A15 trimolybdenum silicide, +3% biaxial strain in the (001) plane; DFT-PBEsol (remark: doubtful: two programs disagree under PBEsol); extinction coefficient κ (λ = 589 nm): 3.539
GaZnF5 (space group Immm, no. 71); DFT-HSE06; theoretical band gap: 6.41 eV
Y2PdAg (space group Fm-3m); PET-OMat-S (machine-learned potential); lowest zone-center optical phonon frequency (negative if imaginary): 53.28 cm^-1
InCoTiHf (space group P4mm, no. 99), +1% uniaxial strain along [110]; SOGGA; magnetic moment per atom: 0.03 μ_B/atom
VMo3S8 (space group P-6m2, no. 187), at 1.5 GPa; rev-vdW-DF2+SOC; density of states within about 0.4 eV of the Fermi energy: 0.186 states/eV per atom; highest spin magnetic moment among all atomic sites: 0.565 μ_B; largest orbital moment magnitude on any atom: 0.001 μ_B
C10H8Br2Fe (space group P21, no. 4), at 4 GPa; rVV10 (remark: without LO-TO splitting); highest phonon wavenumber at q = 0 (without LO–TO splitting): 3204 cm^-1 [measured: C10H8Br2Fe (P21) at ambient pressure: highest zone-centre phonon = 3110 cm⁻¹ (powder, 295 K, FTIR in KBr pellet)]
KSeO4 (space group P-1, no. 2), +0.75% uniaxial strain along [100]; DFT-PBEsol; effective mass of electrons: 1.40 mₑ
Ir7Cr (space group Fm-3m, no. 225), -1.5% biaxial strain in the (111) plane; PBEsol+SOC; density of states within about 0.2 eV of the Fermi energy: 0.891 states/eV per atom; highest spin magnetic moment among all atomic sites: 1.586 μ_B; largest orbital moment magnitude on any atom: 0.053 μ_B
Au3AgGe (space group C2/c, no. 15); DFT-PBEsol (remark: without LO-TO splitting); highest phonon wavenumber at q = 0 (without LO–TO splitting): 158 cm^-1
LuS2 (space group C2/m, no. 12); DFT-r2SCAN; Debye temperature from elastic constants: 296.6 K
BiInO3 (bismuth indate) (space group Pna21, no. 33), +0.75% biaxial strain in the (100) plane; DFT-PBEsol; mean atomic volume: 14.1 A^3/atom [measured: unstrained BiInO3 (Pna21): volume = 13.99 Å³/atom (diffraction)]
ZnCs2Si (space group Cmcm, no. 63); DFT-PBEsol (remark: doubtful); effective mass of electrons: 0.40 mₑ
Sr2AlNbO6 (strontium aluminum niobate) (space group Fm-3m, no. 225), -3% biaxial strain in the (001) plane; DFT-HSE06; theoretical band gap: 4.51 eV
Rh2NpGe2 (space group I4/mmm, no. 139), +1.5% biaxial strain in the (110) plane; DFT-HSE06; density of states within about 0.2 eV of the Fermi energy: 0.334 states/eV per atom; DOS spin polarization near E_F: 6.11 %; highest spin magnetic moment among all atomic sites: 3.817 μ_B
BiNa2Cs (space group Fm-3m, no. 225); HSEsol; effective mass of electrons: 0.05 mₑ
Al4Pd5Y (space group P4/mmm, no. 123), -0.75% uniaxial strain along [100]; HISS; theoretical band gap: 0.00 eV
Al3PtFe2 (space group P4/mmm, no. 123), +1% uniaxial strain along [100]; DFT-PBEsol; density of states within about 0.2 eV of the Fermi energy: 0.721 states/eV per atom; DOS spin polarization near E_F: -43.28 %; highest spin magnetic moment among all atomic sites: 0.291 μ_B; elastic strain energy: 0.384 meV per atom; axial stress under uniaxial loading (tensile positive): 1.036 GPa
C16H30Si2 (space group P-1, no. 2), at 2 GPa; r²SCAN+D3(BJ) (remark: doubtful: two programs disagree under rVV10); hole effective mass (harmonic mean over directions): 2.556 mₑ
Pt2Al3 (space group P-3m1), +0.75% shear strain between [0001] and [1-100]; DFT-PBEsol; density of states within about 0.2 eV of the Fermi energy: 0.174 states/eV per atom; elastic strain energy: 0.229 meV per atom; τ_shear: 0.616 GPa
Pd2RuSi4 (space group R-3m, no. 166), on the lattice of RuNi2Si4; SG4; density of states within about 0.2 eV of the Fermi energy: 0.338 states/eV per atom
OsAc2LiSe6 (space group Fm-3m, no. 225); DFT-PBEsol; mean atomic volume: 23.1 A^3/atom
NiInLi2F8 (space group Cmmm, no. 65), at 9 GPa; LDA+U; highest spin magnetic moment among all atomic sites: 2.295 μ_B
In2Te3 (indium sesquitelluride) (space group I41md, no. 109); r²SCANh; theoretical min. direct gap: 2.179 eV [measured: In2Te3 (F-43m): smallest direct gap = 1.14 eV (298 K)]
Sn4Ag3Co5Zr4 (space group P-43m, no. 215); MS2 (remark: doubtful: it includes the strain energy of another functional's geometry); formation enthalpy: -0.33 eV per atom
Y2Ni2Zn (space group Immm), +1.5% shear strain between [100] and [010]; SCAN+rVV10; density of states within about 0.2 eV of the Fermi energy: 0.622 states/eV per atom
A15 triniobium aluminide, -1% uniaxial strain along [001]; DFT-HSE06; theoretical band gap: 0.00 eV [measured: unstrained Nb3Al (Pm-3n): band gap = 0 eV (a metal, no gap)]
L10 IrTi, +0.8% uniaxial strain along [110]; AM05; density of states within about 0.2 eV of the Fermi energy: 0.991 states/eV per atom; average v_F: 4.205 10⁵ m/s
PtCo2 (space group Cmcm, no. 63), spins parallel; DFT (LDA); mean atomic volume: 11.8 A^3/atom
PdSeBr (space group C2/m, no. 12); MS2; theoretical min. direct gap: 1.330 eV
OF2 (oxygen difluoride) (space group Pnma, no. 62), at 8 GPa; HSE06+D3(BJ); theoretical band gap: 4.88 eV
Fe7TiZr (space group Cm, no. 8); MACE-MPA-0 (machine-learned potential); lowest zone-center optical phonon frequency (negative if imaginary): 90.24 cm^-1
Zn6NiIrBa2 (space group R-3m, no. 166), -1% uniaxial strain along [1-100]; PET-OMat-S (machine-learned potential); mean atomic volume: 22.3 A^3/atom